Simulation summary

Measurements on unstrained Sb2Se2Te (R3m) find a volume of 28.79 Å³/atom (diffraction). When Sb<sub>2</sub>Se<sub>2</sub>Te (R3m, #160) (+3% (0001) biaxial strain) is calculated with PET-MAD-S 1.6+D3(BJ) (machine-learned potential), the volume per atom is 29.7 A^3/atom. We ran BLYP on K<sub>2</sub>YTe<sub>2</sub>F (Cmmm, #65) and found that its volume per atom is 33.4 A^3/atom. When ScSbSeTe2 (R3m) is calculated with vdW-DF-C09, the volume per atom is 28.4 A^3/atom. Experimentally, unstrained CsSnI3 (Pnma) has a volume of 43.59 Å³/atom (300 K, diffraction). We ran PBE on cubic CsSnI<sub>3</sub> (Pm-3m, #221) (-2.4% (111) biaxial strain) and found that its volume per atom is 49.2 A^3/atom.